Simulation summary

| Compound | Symmetry | Case | Functional | Remark | Mean atomic volume [Å³/atom] | expt. |
|---|---|---|---|---|---|---|
| monoclinic MnCoAs2O7 | C2, monoclinic | - | PBE+U | - | 13 | - |
| Si2GeSn | R3m | +0.8% uniaxial strain along [1-100] | GFN1-xTB (tight binding) | - | 25 | - |
| hexagonal LuAuSn | P63mc, hexagonal | - | PBEsol | - | 22 | LuAuSn (F-43m): volume 23.58 Å³/atom (diffraction) |
| trigonal WMoSe3Te | P3m1, trigonal | uniaxially strained by -0.75% along [1-100] | PBE+D3(BJ) | - | 21 | - |
| rhombohedral In8P7As | R3, rhombohedral | uniaxially strained by -2.4% along [0001] | r²SCAN | - | 24 | - |
| Mg2CuO3 | Immm | - | PBE | - | 11 | - |
| orthorhombic Na3SbAs2Cl2 | Fmm2, orthorhombic | - | LDA | - | 23 | - |
| Cs2LiFeF6 | P-3m1 | - | PBE+U | - | 18 | - |
| orthorhombic SnGeSeTe | Amm2, orthorhombic | -2.25% biaxial strain parallel to (001) | PBEsol | - | 25 | - |
| tetragonal Zr2SnTiO8 | I-42m, tetragonal | - | PBE | - | 11 | - |
| PX-phase PbTiO3 | - | - | PBEsol | - | 14 | volume 14.65 Å³/atom (293 K, diffraction) |
| trigonal AlBP2 | P3m1, trigonal | - | SevenNet-l3i5 (machine-learned potential) | - | 16 | - |
| cubic InSn3 | Fm-3m, cubic | uniaxially strained by +1.6% along [111] | MACE-MPA-0 (machine-learned potential) | - | 28 | - |
| rhombohedral Li2MgCr3O8 | R-3m, rhombohedral | - | PBE+U | - | 10 | - |
| tetragonal KAuF4 | I4/mcm, tetragonal | - | PBE | - | 19 | volume 17.01 Å³/atom (diffraction) |
| orthorhombic Al4PAs3 | Pmm2, orthorhombic | - | SevenNet-l3i5 (machine-learned potential) | - | 23 | - |
| rutile SnO2 | - | - | MACE-MPA-0 (machine-learned potential) | - | 13 | volume 11.91 Å³/atom (diffraction) |
| trigonal HgZnS2 | P3m1, trigonal | P3m1 chemical order, 12% hetero-pairs | PBEsol | - | 22 | - |
| SnGeTe2 | R-3m | +2% uniaxial strain along [11-20] | PET-OMat-S (machine-learned potential) | - | 30 | - |
| orthorhombic LaHfCoAu | Amm2, orthorhombic | - | PBEsol | - | 20 | - |
| Hg2SSe | P3m1 | - | PET-OMat-S (machine-learned potential) | - | 29 | - |
| rhombohedral CoCuAl2 | R3m, rhombohedral | +2% biaxial strain parallel to (10-10) | MACE-MPA-0 (machine-learned potential) | - | 14 | - |
| trigonal Ga4PAsSb2 | P3m1, trigonal | - | LDA | - | 25 | - |
| trigonal TaNbP2 | P3m1, trigonal | - | LDA | - | 18 | - |
| tetragonal GaAlP2 | P-4m2, tetragonal | +2.4% biaxial strain parallel to (110) | rSCAN | - | 21 | - |
| tetragonal NaPb | P4/mmm, tetragonal | - | SevenNet-l3i5 (machine-learned potential) | - | 29 | NaPb (I41/acd): volume 31.04 Å³/atom (diffraction) |
| rhombohedral NiCu4 | R-3m, rhombohedral | - | PET-OMat-S (machine-learned potential) | - | 12 | - |
| hexagonal Laves phase TaCr2 | - | P = 15 GPa | SevenNet-l3i5 (machine-learned potential) | - | 13 | TaCr2 (P63/mmc) at ambient pressure: volume 14.11 Å³/atom (diffraction) |
| rhombohedral BaSrHf2O6 | R3m, rhombohedral | - | MACE-MPA-0 (machine-learned potential) | doubtful | 15 | - |
| tetragonal LaMnAsBi | I4/mmm, tetragonal | - | PBEsol | - | 23 | - |
| SnSi3O8 | C2/m | - | rigid-ion Morse (force field) | - | 9 | - |
| In4TeSeS2 | P3m1 | - | PBE+D3(BJ) | - | 29 | - |